Within vdW-DF3-opt2, AlBiF6 in R-3 (remark: doubtful: it relaxed to a cell whose proportions differ from the given one's by over 8%) is found to have a volume of 13.7 A^3/atom.

Within PET-OMAD-S (machine-learned potential), Ti2TaMo3 in Cmm2 is found to have an enthalpy of formation of -0.05 eV atom⁻¹.

Ge7Si4Sn in P1 ((001) biaxial strain, ε = -1.6%) was studied in GFN1-xTB (tight binding), where its volume equals 23.4 A^3/atom.

H2NiTi2 in I4/mmm was studied in HISS (remark: doubtful: it relaxed to a cell whose proportions differ from the given one's by over 8%), where its theoretical electronic band gap equals 0.00 eV.

FeTeSe in Pmn21 was studied in r²SCAN50, where its theoretical smallest direct gap equals 3.747 eV.

Ruddlesden–Popper O7Sr3Ti2 in I4/mmm ((001) biaxial strain, ε = -1.6%) was studied in HSE06 hybrid DFT, where its theoretical smallest direct gap equals 3.773 eV.

Ge2LaMg in P4/mmm (using the MgLaSn2 cell parameters) was studied in HSE06 hybrid DFT, where its theoretical electronic band gap equals 0.00 eV.

Measurements on unstrained BaF6Zr (Cmme) find a volume of 15.02 Å³/atom (293 K, diffraction). Within r2SCAN meta-GGA, beta-BaF6Zr ((001) biaxial strain, ε = +1.5%) is found to have a volume of 15.2 A^3/atom.

AlCl6CsPb in P312 was studied in r2SCAN meta-GGA (remark: doubtful), where its hole conductivity effective mass (directional harmonic mean) equals 6.439 m_0.

Within DFT (PBEsol), CrMo2W in P4mm is found to have an electronic DOS in a window of about ±0.4 eV centered on the Fermi energy of 0.660 states/eV per atom.

GaAlNP in R3m was studied in HSE06 hybrid DFT, where its volume equals 15.5 A^3/atom.

Within GW (G0W0 from HSE06), RbB2NbO6 in R-3 (on the lattice of KB2NbO6) is found to have a theoretical electronic band gap of 5.08 eV.